Simulation summary

Task: estimate the LDA result for a (110) slab of Ru-Ni-Al compound RuNiAl₂ (P4/mmm) (8.4 Å thick).
Answer: density of states within about 0.2 eV of the Fermi level 0.539 states/eV per atom

Q: What does PBEsol give for α-Ti?
A: The density of states within about 0.2 eV of the Fermi level is 1.085 states/eV per atom and the mean Fermi velocity is 2.742 10⁵ m/s.

Q: What does LDA give for a freestanding sheet of SSe₃SnTi (Pm) (2 ML)?
A: The density of states within about 0.2 eV of the Fermi level is 0.226 states/eV per atom.

Q: What does LDA give for a (100) slab of zirconium nitride (Zr₂N) (P4₂/mnm) (10.7 Å thick)?
A: The density of states within about 0.2 eV of the Fermi level is 0.907 states/eV per atom.

Task: estimate the PBEsol result for a slab cut parallel to the (100) plane of nickel silicide (NiSi) (ca. 8 Å thick, outermost silicon exchanged for germanium).
Answer: density of states within about 0.2 eV of the Fermi level 0.562 states/eV per atom

Task: estimate the PBEsol result for the (001) surface of MnP-type IrSi (Pnma) (9.4 Å film).
Answer: density of states within about 0.2 eV of the Fermi level 0.513 states/eV per atom

Task: estimate the PBEsol result for TiCrH (Amm2).
Answer: density of states within about 0.2 eV of the Fermi level 0.806 states/eV per atom and mean Fermi velocity 3.263 10⁵ m/s

Q: What does revPBE give for a (100) slab of Pd-Au compound PdAu (P4/nmm) (4.3 Å thick)?
A: The density of states within about 0.2 eV of the Fermi level is 1.063 states/eV per atom.

Measurements on Ni0.5Pt0.5 (alloy, Fm-3m) find an ordered moment of 0.28 μB (for Ni, magnetic diffuse neutron scattering).
Q: What does PBEsol give for L10 NiPt (P4/mmm)?
A: The density of states within about 0.2 eV of the Fermi level is 1.516 states/eV per atom, the mean Fermi velocity is 3.219 10⁵ m/s, the spin polarisation near the Fermi level is -45.14 % and the largest spin moment on one atom is 0.683 μB.

Task: estimate the PBEsol result for a (100) slab of hafnium zirconium titanium nitride (Hf₃ZrTi₂N₆) (C2/m) (9.4 Å thick).
Answer: density of states within about 0.2 eV of the Fermi level 0.387 states/eV per atom

Q: What does r2SCAN give for a (100) slab of cobalt nickel silicide (CoNi₂Si₆) (Immm) (3.8 Å thick) (remark: doubtful)?
A: The density of states within about 0.2 eV of the Fermi level is 0.273 states/eV per atom.

Q: What does r2SCAN give for CoPd2Ni3 (Amm2)?
A: The density of states within about 0.2 eV of the Fermi level is 1.009 states/eV per atom, the spin polarisation near the Fermi level is -69.36 % and the largest spin moment on one atom is 2.171 μB.

Q: What does LDA give for a slab cut parallel to the (100) plane of thorium antimonide (ThSb₂) (ca. 9 Å thick, outermost antimony exchanged for phosphorus) (remark: doubtful)?
A: The density of states within about 0.2 eV of the Fermi level is 0.668 states/eV per atom.

Q: What does optB88-vdW give for α-Fe(001) (8.4 Å thick)?
A: The density of states within about 0.2 eV of the Fermi level is 1.484 states/eV per atom, the spin polarisation near the Fermi level is -23.86 % and the largest spin moment on one atom is 2.849 μB.

Q: What does LDA give for a (100) slab of Ru-Ir-Co compound Ru₂IrCo (I4/mmm) (7.4 Å thick)?
A: The density of states within about 0.2 eV of the Fermi level is 1.557 states/eV per atom.

Task: estimate the PBE result for the Pt-Cd-Pb compound PtCdPb (F4̄3m).
Answer: density of states within about 0.2 eV of the Fermi level 0.377 states/eV per atom and mean Fermi velocity 9.589 10⁵ m/s

Q: What does rev-vdW-DF2 give for the (110) surface of fluorite-type CoSi2 (Fm-3m) (3.8 Å film)?
A: The density of states within about 0.2 eV of the Fermi level is 0.609 states/eV per atom.

Task: estimate the PBEsol result for a (111) slab of Ta-Ru compound TaRu₃ (Pm3̄m) (6.7 Å thick).
Answer: density of states within about 0.2 eV of the Fermi level 1.197 states/eV per atom

Q: What does PBE give for CHf₄N(100) (Cmmm) (7.6 Å thick)?
A: The density of states within about 0.2 eV of the Fermi level is 0.836 states/eV per atom.

Task: estimate the r2SCAN result for a (010) film of PdNiGeSi (about 12 Å thick (on the ordered crystal's own axes), with Pt for the outermost Ge).
Answer: density of states within about 0.2 eV of the Fermi level 0.468 states/eV per atom

Q: What does PBE give for a (110) slab of Co-Fe compound CoFe₃ (P4/mmm) (7.9 Å thick)?
A: The density of states within about 0.2 eV of the Fermi level is 0.796 states/eV per atom, the spin polarisation near the Fermi level is -32.81 % and the largest spin moment on one atom is 2.694 μB.

Task: estimate the LDA result for a (101) slab of Pd-Ni compound PdNi₂ (I4/mmm) (12.9 Å thick).
Answer: density of states within about 0.2 eV of the Fermi level 1.894 states/eV per atom, spin polarisation near the Fermi level -78.80 % and largest spin moment on one atom 0.833 μB

Task: estimate the rev-vdW-DF2 result for rock-salt NZr(001) (9.1 Å thick).
Answer: density of states within about 0.2 eV of the Fermi level 0.466 states/eV per atom

Q: What does PW91 give for a (101) slab of copper oxide (CuO) (P4₂/mmc) (10.3 Å thick)?
A: The density of states within about 0.2 eV of the Fermi level is 0.609 states/eV per atom.